Relaxed structures from a DFT study of Ag on Ba's site in BaTiO3 (P4mm)

They can include metastable forms and reference structures, such as a clean host or a free molecule. Learned potentials proposed many of the starting structures, and made any amorphous part.

A periodic cell (AgBa11O36Ti12, charge -1), relaxed in DD-RSH-CAM with forces of up to 0.12 eV/Å left:
60
Lattice="-3.972 -7.944 -4.1134 3.972 -7.944 4.1134 -7.944 3.972 4.1134" pbc="T T T"
Ti -5.941 -6.008 -2.213
O -1.985 -11.911 -2.008
O -3.964 -9.947 -1.98
O -5.971 -7.936 -1.979
O -1.964 -7.946 -1.976
O -7.934 -5.961 -2.005
O -3.965 -5.939 -1.98
O -1.985 -3.977 -2.008
Ba -7.962 -3.98 -0.058
Ba -3.981 -7.951 -0.041
Ba -3.976 -3.973 -0.04
O -1.991 -13.895 0.132
O -9.927 -5.962 0.128
O -5.954 -1.987 0.148
O -1.985 -1.991 0.128
O -5.95 -9.921 0.174
O -1.988 -9.923 0.165
O -5.949 -5.962 0.163
O -1.986 -5.963 0.161
Ti -1.996 -9.95 1.945
Ti -5.985 -5.958 1.943
Ti -1.998 -5.965 1.94
Ti -9.99 -5.924 1.898
Ti -9.989 -2.023 1.899
Ti -5.98 -1.981 1.934
Ti -1.972 -1.965 1.896
Ti -5.987 -9.943 1.958
O -5.942 -11.92 2.091
O -1.975 -11.907 2.111
O -7.937 -9.916 2.085
O -3.962 -9.932 2.128
O 0.009 -9.926 2.121
O -5.955 -7.941 2.133
O -1.979 -7.934 2.125
O 1.979 -7.941 2.089
O -7.929 -5.952 2.102
O -3.957 -5.956 2.123
O 0.011 -5.96 2.117
O -5.947 -3.971 2.12
O -1.971 -3.96 2.108
O -7.926 -1.995 2.099
O -3.952 -1.979 2.101
O -5.956 -0.007 2.121
Ba -7.961 -7.95 4.058
Ba -3.976 -7.941 4.073
Ba 0.011 -7.942 4.066
Ba -7.95 -3.973 4.067
Ba -3.967 -3.961 4.062
Ba -0.001 -3.973 4.068
Ba -7.958 0.004 4.053
Ba -3.978 -0.003 4.068
O -5.957 -9.929 4.247
O -5.961 -5.954 4.269
O -1.981 -5.955 4.271
O -5.957 -1.988 4.266
Ti -5.952 -5.95 6.063
Ti -2.005 -5.937 6.062
Ti -5.956 -1.998 6.062
O -3.966 -5.975 6.194
Ag -3.981 -3.984 7.917

A periodic cell (AgBa11O36Ti12, net moment 1 μB), relaxed in DD-RSH-CAM with forces of up to 0.14 eV/Å left:
60
Lattice="-3.972 -7.944 -4.1134 3.972 -7.944 4.1134 -7.944 3.972 4.1134" pbc="T T T"
Ti -5.91 -6.037 -2.21
O -1.982 -11.921 -1.992
O -3.95 -9.947 -1.977
O -5.973 -7.929 -1.976
O -1.953 -7.94 -1.972
O -7.946 -5.966 -1.986
O -3.961 -5.935 -1.98
O -1.987 -3.958 -1.999
Ba -3.986 -7.945 -0.043
Ba -7.96 -3.987 -0.037
Ba -3.999 -3.988 -0.025
O -2.015 -2.018 0.137
O -2.015 -13.873 0.155
O -5.948 -9.922 0.214
O -1.995 -9.92 0.174
O -9.907 -5.983 0.15
O -5.951 -5.968 0.182
O -1.989 -5.964 0.161
O -5.952 -1.984 0.165
Ti -2.037 -5.977 1.943
Ti -10.037 -5.9 1.901
Ti -10.004 -2.058 1.903
Ti -6.005 -1.997 1.948
Ti -1.994 -1.97 1.891
Ti -1.999 -9.965 1.953
Ti -5.918 -9.882 1.99
Ti -6.03 -5.952 1.961
O -1.983 -11.886 2.126
O -3.967 -9.921 2.141
O 0.016 -9.925 2.118
O -5.945 -7.951 2.149
O -1.971 -7.926 2.134
O -7.9 -5.955 2.127
O -3.929 -5.955 2.135
O 0.037 -5.957 2.122
O -5.936 -3.967 2.131
O -1.966 -3.959 2.122
O -7.907 -1.989 2.118
O -3.934 -1.98 2.12
O -5.949 0.008 2.131
O -5.939 -11.916 2.185
O -7.929 -9.924 2.187
O 1.993 -7.942 2.185
Ba -3.962 -3.958 3.998
Ba -7.972 -7.963 4.074
Ba 0.019 -7.952 4.07
Ba -3.963 -7.935 4.095
Ba -7.957 -3.971 4.087
Ba -0.016 -3.966 4.087
Ba -7.972 0.012 4.068
Ba -3.972 -0.012 4.087
O -5.929 -9.912 4.269
O -5.953 -5.952 4.286
O -1.975 -5.951 4.303
O -5.949 -1.986 4.286
Ti -6.015 -6.037 6.076
Ti -1.917 -6.007 6.088
Ti -6.032 -1.914 6.077
O -3.969 -5.966 6.289
Ag -3.988 -3.979 7.189
